Simulation summary

Task: estimate the DFT (r2SCAN) result for Al2 Pt9 Sc1 in P4/mmm, tetragonal.
Answer: average volume per atom 15.1 Å³/atom

Q: What does DFT (r2SCAN) give for Ru3 Y2 Zr1 in Cmmm, orthorhombic?
A: The average volume per atom is 18.7 Å³/atom.

Q: What does DFT (r2SCAN) give for F8 Rb3 Re1 in P63mc, hexagonal?
A: The average volume per atom is 17.2 Å³/atom.

Q: What does DFT (r2SCAN) give for Cr4 Ni1 V5 in P4/mmm, tetragonal?
A: The average volume per atom is 12.6 Å³/atom.

Task: estimate the DFT (r2SCAN) result for Li1 S4 Sc3 in Cmmm, orthorhombic.
Answer: average volume per atom 17.6 Å³/atom

Task: estimate the r2SCAN+U result for F2 Li5 O8 P2 V1 in P21/c, monoclinic.
Answer: average volume per atom 9.8 Å³/atom
Measurements on it find a volume of 9.89 Å³/atom (150 K, diffraction).

Task: estimate the DFT (r2SCAN) result for Al2 Co2 Y1 in I4/mmm, tetragonal.
Answer: average volume per atom 16.1 Å³/atom

Q: What does DFT (r2SCAN) give for Ba3Pd3Cu in C2/m?
A: The average volume per atom is 28.1 Å³/atom.

Task: estimate the r2SCAN+rVV10 result for Br1 Cl1 Cs1 in I4/mmm, tetragonal.
Answer: average volume per atom 39.7 Å³/atom

Task: estimate the DFT (r2SCAN) result for Hg3O2(SO4) in P31.
Answer: average volume per atom 14.7 Å³/atom
In experiments on it, the volume is 14.37 Å³/atom (diffraction).

Q: What does r2SCAN+rVV10 give for Cl11 Pa2 Sr1 in I4/mcm, tetragonal?
A: The average volume per atom is 33.2 Å³/atom.

Q: What does DFT (r2SCAN) give for Ir2 Ni2 Rh1 in C2/m, monoclinic?
A: The average volume per atom is 12.7 Å³/atom.

Task: estimate the DFT (r2SCAN) result for CoNiSi in Pnma.
Answer: average volume per atom 10.6 Å³/atom

Q: What does r2SCAN+U+rVV10 give for Cl6 Rb1 Tl1 W1 in P-31c, trigonal?
A: The average volume per atom is 31.0 Å³/atom.

Task: estimate the DFT (r2SCAN) result for Na1 O8 Pd1 S2 in C2/m, monoclinic.
Answer: average volume per atom 12.6 Å³/atom

Q: What does DFT (r2SCAN) give for Al5 Rh2 Sr1 in Immm, orthorhombic?
A: The average volume per atom is 18.6 Å³/atom.